DFT-PBE gives NbZrBa2O6 (P4/mmm) (initial symmetry P4mm) an energy of formation of -3.05 eV per atom.
DFT-PBE gives Ni3Mn (P4/mmm) an energy of formation of -0.06 eV per atom.
PET-OMAD-S (machine-learned potential) gives boron monoarsenide (BAs) (Fm-3m) an energy of formation of 0.79 eV per atom.
DFT-PBE gives β-YPS an energy of formation of -3.23 eV per atom.
PET-OMat-S (machine-learned potential) gives Pb2SnS2Te (Immm) an energy of formation of -0.43 eV per atom.
DFT-PBEsol gives AuIrGe2 (Pmn21) an energy of formation of -0.13 eV per atom.
r2SCAN+rVV10 predicts that zirconium silicon sulfide (ZrSiS) (P4/nmm) (remark: doubtful: it includes the strain energy of another functional's geometry) has an energy of formation of -1.43 eV per atom.
DFT-r2SCAN predicts that Co3NbLi4O8 (R-3m) (remark: doubtful: it includes the strain energy of another functional's geometry) has an energy of formation of -2.02 eV per atom.
DFT-r2SCAN predicts that spinel nickel cobalt oxide (Fd-3m) has an energy of formation of -1.25 eV per atom.
DFT (LDA) gives RuRh (Pm-3m) (remark: doubtful: it includes the strain energy of another functional's geometry) an energy of formation of 0.61 eV per atom.
DFT (LDA) predicts that SnGeSeTe (Pm) (remark: doubtful: it includes the strain energy of another functional's geometry) has an energy of formation of -0.17 eV per atom.
DFT-PBE gives Zr3GeO8 (Cmmm) (remark: doubtful: it includes the strain energy of another functional's geometry) an energy of formation of -2.84 eV per atom.
PET-OMAD-S (machine-learned potential) predicts that Hf3Si5C8 (P-4) has an energy of formation of -0.05 eV per atom.
DFT-PBE gives In2Ga2P3Sb (Amm2) an energy of formation of -0.20 eV per atom.
DFT-r2SCAN gives Ga4PAsSb2 (I-4) (remark: doubtful: it includes the strain energy of another functional's geometry) an energy of formation of -0.33 eV per atom.
DFT-PBE predicts that TiNbGe2 (Cmmm) has an energy of formation of -0.35 eV per atom.
DFT (LDA) predicts that PdY2O4 (I4/mmm) (remark: doubtful: it includes the strain energy of another functional's geometry) has an energy of formation of -3.10 eV per atom.
DFT-r2SCAN gives CrCuSr2O4 (P4/mmm) (remark: not the ground state; doubtful: it includes the strain energy of another functional's geometry) an energy of formation of -2.23 eV per atom.
LAK predicts that HfTi3O8 (C2/m) (remark: doubtful: it includes the strain energy of another functional's geometry) has an energy of formation of -3.52 eV per atom.
DFT-PBEsol predicts that VCrO3 (R3c) has an energy of formation of -2.18 eV per atom.
DFT-PBEsol gives spinel CdAl2O4 (Fd-3m) (remark: doubtful: it includes the strain energy of another functional's geometry) an energy of formation of -2.50 eV per atom. In experiments on CdAl2O4 (Fd-3m), the formation enthalpy is -1917 kJ/mol (298 K, Kubaschewski's thermochemical tables).
DFT-r2SCAN gives GaCr4Se8 (F-43m) (remark: doubtful: it includes the strain energy of another functional's geometry) an energy of formation of -0.48 eV per atom.
PET-OMat-S (machine-learned potential) predicts that SnVGe2 (P-4m2) has an energy of formation of 0.50 eV per atom.
DFT-r2SCAN predicts that argutite (germanium(IV) oxide) (remark: doubtful: it includes the strain energy of another functional's geometry) has an energy of formation of -1.85 eV per atom. In the lab, it shows a formation enthalpy of -580.1 kJ/mol (298.15 K).
DFT-PBE gives Ir3RuO8 (Cmmm) an energy of formation of -0.87 eV per atom.
revPBE gives AgNaClI (P4/mmm) an energy of formation of -1.04 eV per atom.
MACE-MPA-0 (machine-learned potential) predicts that W2Ta (Fmmm) has an energy of formation of -0.06 eV per atom.
revPBE+D3(BJ) gives 4H-SiC (P63mc) (started as P63mc (form 2)) (remark: doubtful: it includes the strain energy of another functional's geometry) an energy of formation of -0.36 eV per atom. Experiment gives it a formation enthalpy of -66.6 kJ/mol (4H).
rev-vdW-DF2 gives bismuth oxytelluride (Bi2O2Te) (R3m) an energy of formation of -0.75 eV per atom.
DFT-PBEsol predicts that Re7Ta3 (P3m1) has an energy of formation of 0.14 eV per atom.
DFT-PBEsol predicts that Fe5B2Si (I4/mcm) has an energy of formation of -0.42 eV per atom.
revPBE+D3 predicts that PbCsI2Br (Pmmm) (initial symmetry P21/m) has an energy of formation of -1.43 eV per atom.